Computed values

compound	symmetry	case	method	remark	result	observed
hafnium orthosilicate	F-43m	keeping the TiSiO4 lattice	PBEsol	-	total (electronic + ionic) dielectric constant 4	unstrained HfSiO4 (amorphous): static permittivity 11
GaAlAs2	P3m1	+0.75% biaxial strain in the (0001) plane	PBEsol	-	lattice parameter a 4.041 Å; length of lattice vector c 19.73 Å; calculated density 4.401 g/cm3; average nearest-neighbour interatomic distance 2.471 Å; shortest center-to-vertex distance in the As coordination polyhedron 2.467 Å; longest As bond length in the first coordination shell 2.476 Å	-
iodine	Fmmm	-	PBE+D3(BJ)	-	atomic volume 41 A^3/atom	I (Cmce): volume 42.63 Å³/atom (diffraction)
Mg2Bi	P6/mmm	-	PBE	-	calculated density 5.421 g/cm3; average nearest-neighbour interatomic distance 3.107 Å; lattice parameter a 5.105 Å; length of lattice vector c 3.497 Å; average distance from the Mg site to its 11 nearest neighbors 3.309 Å	-
CuCl2	P4/mmm	-	r2SCAN+D3(BJ)	doubtful	density of states N(E) averaged over approximately EF ± 0.2 eV 0.475 states/eV per atom	-
C2InNb	P63mc	-	PBEsol	-	me* 0.49 m_0	-
CoNiSi4	C2/m	(010)-plane biaxial strain: -4.5%	PBE	-	density of states N(E) averaged over approximately EF ± 0.4 eV 0.202 states/eV per atom; mean biaxial stress (tension positive) -17.84 GPa	-
CCa2LaP	P4mm	at 6 gigapascals	TPSS	-	density of states N(E) averaged over approximately EF ± 0.2 eV 0.303 states/eV per atom	-